Simulation summary

compound, symmetry, case, measured, theory, remark, result
ordered Hf0.75Zr0.25N, C2/m, -1.5% uniaxial strain along [010], -, PBEsol, -, volume 11.4 Å³ per atom
AsGa6P5, P3m1, -, -, r2SCAN, -, static dielectric constant 11.4
Hf2NbO8Zr, Pmm2, -1% biaxial strain in the (001) plane, -, PBE, -, "energy relative to the unstrained cell 4.196 meV/atom; mean in-plane stress, positive in tension -5.789 GPa"
Cs3Na2Br5, I4/mmm, -, -, PBE, doubtful, hole mass (harmonic mean over directions) 1.663 m_e
CN2Nb6, P-31m, P-31m order with 67% unlike pairs, -, LDA, -, calculated band gap 0.00 eV
Cd3S2Te, Cmc21, +3.6% uniaxial strain along [100], -, LDA, -, calculated smallest direct gap 0.728 eV
zinc-blende Si0.5Sn0.5, -, -, -, LDA, -, transverse speed of sound in a polycrystal 2.961 km/s; elastic Debye temperature 327.1 K
Li5Mn7O12, C2, -, -, r2SCAN, -, largest spin moment on one atom 4.440 μB
Ag2Au9In3Ni, P3m1, -, -, MACE-MPA-0 (machine-learned potential), without LO-TO splitting, highest zone-center phonon frequency 171 cm⁻¹
AlO2Rb, Fd-3m, +1.6% biaxial strain in the (111) plane, -, PBE, -, mean electron effective mass 0.39 electron masses
As2Fe2Sr, I4/mmm, -, -, PBE, doubtful: it includes the strain energy of another functional's geometry, formation energy -0.42 eV per atom
BiNaOTe, P4/nmm, -, -, optB88-vdW, doubtful: the gap is so narrow that the bands may be inverted, mean electron effective mass 0.17 electron masses
AuKLi2O2, I4mm, +1.5% uniaxial strain along [110], -, SevenNet-0 (machine-learned potential), -, "energy relative to the unstrained cell 0.689 meV/atom; uniaxial stress, positive in tension 0.965 GPa"
O4SiTi, P2, -, -, PBE, -, formation energy -2.91 eV per atom
CuInNiSn, Pmn21, -, -, LDA, -, volume 16.2 Å³ per atom
Ge2SiN4, Cc, -, -, r2SCAN, -, mean electron effective mass 0.30 electron masses
K4MnO7Si2, P-1, -, -, PBE+U, -, net magnetic moment 0.36 μB per atom
GeMg2O6Si, R3, -, -, PBE, -, volume 9.6 Å³ per atom
ordered Ta0.5Nb0.5Co2, P-3m1, -, -, PW91, -, net magnetic moment 0.27 μB per atom
Ni, Fm-3m, -, Debye temperature 375 K (fcc), PBE, -, elastic Debye temperature 490.2 K
HfNb2O9Pb3, Cmmm, +2% biaxial strain in the (100) plane, -, TPSS, -, density of states within about 0.4 eV of the Fermi level 0.301 states/eV per atom
As2Ga2InSb, I-4m2, +3.6% shear strain between [110] and [001], -, PBEsol, -, energy relative to the unstrained cell 4.298 meV/atom; shear stress 1.455 GPa
C4GeSi4Sn, R3m, +0.8% biaxial strain in the (0001) plane, -, PBE, doubtful, energy relative to the unstrained cell 1.810 meV/atom
BaHf2O6Pb, Pmm2, -, -, PBEsol, -, lowest optical phonon at the zone centre (negative if imaginary) 35.27 cm⁻¹; mean electronic relative permittivity 5.330; long-wavelength refractive index (mean over directions) 2.309
MgO2Pt, R-3m, -, -, PBE, -, volume 11.1 Å³ per atom
S4SnTi, P-3m1, on the lattice of HfSnS4, -, LDA, -, mean electron effective mass 0.75 electron masses
In2Ga6Te3Se5, P3m1, at 2 GPa, -, LDA, doubtful: the gap is so narrow that the bands may be inverted, hole mass (harmonic mean over directions) 0.087 m_e
Ba5Bi3, P63/mcm, +2% uniaxial strain along [1-100], -, PET-OMat-S (machine-learned potential), -, volume 47.0 Å³ per atom
In2AlN3, P-3m1, -, -, vdW-DF-cx, -, volume 11.4 Å³ per atom
PbGe2Te3, P-3m1, -0.5% biaxial strain in the (0001) plane, -, PBEsol, -, calculated smallest direct gap 0.377 eV
O5Ta2, Cmmm, -, O5Ta2 (Pmmm): volume 12.73 Å³/atom (diffraction), PBEsol, -, volume 13.8 Å³ per atom
Fe2MnNi7Pt2, Pmmm, -, -, PET-OMat-S (machine-learned potential), -, volume 12.0 Å³ per atom